Within rev-vdW-DF2, rhombohedral GaIn4N4Sb (space group R3m, rhombohedral) is found to have a mean density of states in a window of roughly ±0.2 eV centred on EF of 0.144 states/eV per atom.

orthorhombic Zn3AuSr4 (space group Pmm2, orthorhombic) was studied in r²SCAN, where its cell parameter a equals 4.574 Å, its lattice parameter b equals 4.579 Å, its cell length c equals 11.78 Å, its ρ_calc equals 5.006 g cm⁻³, its ⟨dNN⟩ equals 2.973 Å and its minimum first-shell distance around Au equals 2.688 Å.

Within PBEsol, orthorhombic AlGa2Sb2As (space group C2221, orthorhombic) (remark: without LO-TO splitting) is found to have an ω_max(Γ) of 343 cm-1.

orthorhombic WNb2VSe8 (space group Pmm2, orthorhombic) was studied in BEEF-vdW (remark: doubtful), where its degree of spin polarisation around EF equals -10.89 %.

tetragonal MgGeBi2 (space group P4/mmm, tetragonal) was studied in rSCAN (remark: doubtful), where its mean density of states in a window of roughly ±0.2 eV centred on EF equals 0.470 states/eV per atom and its average vF equals 9.649 10⁵ m/s.

orthorhombic Ga3Se2S (space group Immm, orthorhombic) was studied in r²SCAN, where its ρ_calc equals 5.621 g cm⁻³, its ⟨dNN⟩ equals 2.658 Å, its cell parameter a equals 3.825 Å, its lattice parameter b equals 5.365 Å, its cell length c equals 11.49 Å and its average distance from the Ga site to its 6 nearest neighbors equals 2.699 Å.

CsK2I3 (space group P-3m1) was studied in AM05, where its lowest Γ-point phonon frequency excluding acoustic modes (imaginary reported as negative) equals 32.80 cm-1.

Within HSE06, monoclinic ordered IrSnSe0.5S0.5 (space group Pc, monoclinic) (+1.2% biaxial strain in the (010) plane) is found to have a computed minimum direct band gap of 1.345 eV, a strain energy per atom of 4.996 meV per atom and a mean biaxial stress (tension positive) of 3.400 GPa.

Within SevenNet-l3i5 (machine-learned potential), InAlTe2 (space group Cm) is found to have a volume of 33.4 Å³/atom.

orthorhombic PdFe5Mn2 (space group Imm2, orthorhombic) was studied in r²SCAN (remark: not the ground state), where its total magnetic moment per atom equals 2.50 μB/atom.

Within HSE06, orthorhombic Cd2MgSSe2 (space group Imm2, orthorhombic) is found to have a computed energy band gap of 2.16 eV.

Within PET-MAD-S 1.6 (machine-learned potential), rhombohedral ordered In0.2Ga0.8P0.2As0.8 (space group R3m, rhombohedral) is found to have a volume of 23.4 Å³/atom.

tetragonal CuY2O4 (space group I4/mmm, tetragonal) was studied in SevenNet-l3i5 (machine-learned potential), where its volume equals 12.7 Å³/atom.

Within SCAN, orthorhombic dicalcium germanate (space group Ama2, orthorhombic) (on the lattice of Sr2GeO4) is found to have an electron effective mass m* of 0.41 m_e.

tetragonal CrSn2Te2F2 (space group P-4m2, tetragonal) (+3% biaxial strain in the (001) plane) was studied in r²SCAN (remark: not the ground state), where its total magnetic moment per atom equals 0.00 μB/atom.

Within LDA, L12 GaFe3 (spins 120° order) is found to have a mean density of states in a window of roughly ±0.2 eV centred on EF of 1.577 states/eV per atom, an average vF of 1.235 10⁵ m/s, a maximum spin magnetic moment on a single atom of 1.650 μ_B and a total energy with respect to the ferromagnetically initialised state of 195.1 meV per Fe atom. As measured, GaFe3 (Fm-3m) has an ordered moment of 2.5 μB (for Fe).

trigonal WVS2Se2 (space group P-3m1, trigonal) was studied in r²SCAN+D3(BJ), where its B0 equals 54 GPa.

Within r²SCAN, tetragonal Ga4CuPd3La2 (space group P-4m2, tetragonal) (-0.8% uniaxial strain along [100]) is found to have a computed energy band gap of 0.00 eV.

Within PBEsol, tetragonal PuNTe (space group P4/nmm, tetragonal) (+2% biaxial strain in the (001) plane) is found to have an out-of-plane strain ε⊥ for the (001) orientation of -2.313 %.

Within PBEsol, orthorhombic Mn3B4 (space group Immm, orthorhombic) is found to have a total magnetic moment per atom of 0.65 μB/atom.

TaZnAl2 (space group P4/mmm) was studied in vdW-DF3-opt2, where its volume equals 15.3 Å³/atom.

Within PBEsol, hexagonal Ni6NbGe6 (space group P6/mmm, hexagonal) is found to have a lowest Γ-point phonon frequency excluding acoustic modes (imaginary reported as negative) of -41.39 cm-1.

Within MACE-MPA-0 (machine-learned potential), tetragonal Ni12Co3Fe (space group P4/mmm, tetragonal) is found to have a B0 of 218 GPa.

KNiRhCl6 (space group P-31m) was studied in PET-OMat-S (machine-learned potential), where its ΔEf equals -1.06 eV/atom.